DFT results

1. HfMn₄Zn [#216]: SevenNet-l3i5 (machine-learned potential) K_0 128 GPa
2. MoFePt₂ [#123]: mBEEF theoretical energy gap 0.00 eV
3. L12 TaRh₃: hybrid DFT (HSE06) theoretical energy gap 0.00 eV
4. Cs₃Rb₃TeSe₅ [#157], 2 + 2 superlattice: N12-SX theoretical energy gap 1.88 eV
5. NaPoSeS [#13], 2 + 2 superlattice: hybrid DFT (HSE06) (remark: doubtful) near-Fermi-level density of states (DOS, window half-width ≈ 0.4 eV) 0.186 states/eV per atom
6. half-Heusler TmPdSb: PBEsol+U (remark: doubtful: the run may have ended in a false, metastable or unconverged electronic or spin state) net magnetization 0.54 μ_B/atom
7. A15 vanadium-gallium: DFT (PBEsol) near-Fermi-level density of states (DOS, window half-width ≈ 0.4 eV) 1.462 states/eV per atom, spin polarization ratio near the Fermi energy -4.09 %, highest spin moment of any atom 0.174 Bohr magnetons
8. PNCl₂ (phosphonitrilic chloride) [#36]: GLLB-SC electron effective mass m* 2.06 m₀
9. ordered LiAuSe₀.₅S₀.₅ [#38], 1 + 1 superlattice: DFT (PBEsol) cell volume per atom 23.4 Å³/atom
10. Ni₂CuPb [#59]: DFT (PBEsol) near-Fermi-level density of states (DOS, window half-width ≈ 0.4 eV) 0.578 states/eV per atom
11. WNi₂ [#63]: MS-PBEl (remark: doubtful: it includes the strain energy of another functional's geometry) formation energy -0.04 eV per atom
12. ordered AgAl₀.₅Ga₀.₅O₂ [#164], 3 + 3 superlattice: MACE-MPA-0 (machine-learned potential) cell volume per atom 12.0 Å³/atom
13. Mg₂Cd₂CoCu₃ [#123], 2 + 2 superlattice: DFT (PBEsol) calculated density 7.265 g/cm^3, mean NN distance 2.674 angstrom, cell length a 4.406 angstrom, unit-cell edge length c 12.31 angstrom, Mg–neighbour distance averaged over the 14 closest atoms 2.853 angstrom, Cd–neighbour distance averaged over the 14 closest atoms 2.878 angstrom
14. Ru3AsP [P-3m1], 2 + 2 superlattice: DFT (LDA) near-Fermi-level density of states (DOS, window half-width ≈ 0.4 eV) 0.654 states/eV per atom
15. ZrMoMgC [P63mc]: PET-OMat-S (machine-learned potential) formation energy -0.22 eV per atom
16. TaNb₂SiGe [#65], 2 + 2 superlattice: DFT (r2SCAN) Ge–neighbour distance averaged over the 9 closest atoms 2.681 angstrom
17. α-cristobalite germanium dioxide [#92]: DFT (r2SCAN) cell volume per atom 14.7 Å³/atom; vs measured: GeO2 (P42/mnm): volume 9.26 Å³/atom (diffraction)
18. SbP₅ [#8]: PET-OMAD-S (machine-learned potential) formation energy 0.07 eV per atom
19. Au₂In₂Sb [#164]: DFT (PBEsol) formation energy -0.11 eV per atom
20. WRh [#51]: DFT (PBEsol) theoretical energy gap 0.00 eV; vs measured: WRh (phase not stated): band gap 0 eV (a metal, no gap)
21. Li₂ReS₃ [#167]: DFT (PBEsol) near-Fermi-level density of states (DOS, window half-width ≈ 0.4 eV) 0.462 states/eV per atom
22. Ti₃Si [#59]: DFT (r2SCAN) cell volume per atom 15.5 Å³/atom
23. Ge₂SnPbC₂ [#25], 2 + 2 superlattice: MACE-MPA-0 (machine-learned potential) (remark: doubtful: the cells may differ in a second way, such as a distortion that only some of them made, so their differences needn't come from the stated change) cell volume per atom 19.4 Å³/atom
24. Mg₂Hg₄S₄TeSe [#8]: hybrid DFT (HSE06) calculated density 6.085 g/cm^3, mean NN distance 2.526 angstrom, cell length a 7.349 angstrom, unit-cell parameter b 12.68 angstrom, unit-cell edge length c 7.348 angstrom, interaxial angle β in the conventional cell 109.0 °
25. NdPt2SiGe [I4mm], 1 + 1 superlattice: DFT (PBEsol) net magnetization 0.69 μ_B/atom
26. PtRhIn4 [P4/mmm], 1 + 1 superlattice: PBEsol+DMFT largest lasting magnetic moment of any d shell in the paramagnetic regime 0.044 Bohr magnetons, largest instantaneous d-electron local moment 1.108 Bohr magnetons, quasiparticle mass renormalization 1.030
27. AlGaN2 [P-4m2], 2 + 2 superlattice: PET-OMat-S (machine-learned potential) cell volume per atom 11.2 Å³/atom
28. MnCr [#221], 1 + 1 superlattice: BEEF-vdW net magnetization 0.24 μ_B/atom
29. PtAuAg₂ [#160]: r2SCAN+rVV10 theoretical energy gap 0.00 eV
30. LuScSe4 [P4mm], 3 + 3 superlattice: DFT (r2SCAN) cell volume per atom 21.2 Å³/atom
31. ZrTaC₂ [#166], 1 + 1 superlattice: DFT (r2SCAN) theoretical energy gap 0.00 eV
32. Mn2CoIn [F-43m]: DFT (PBEsol) (remark: not the ground state) net magnetization 1.93 μ_B/atom; vs measured: saturation moment per atom 0.475 μB (polycrystal, 5 K, SQUID)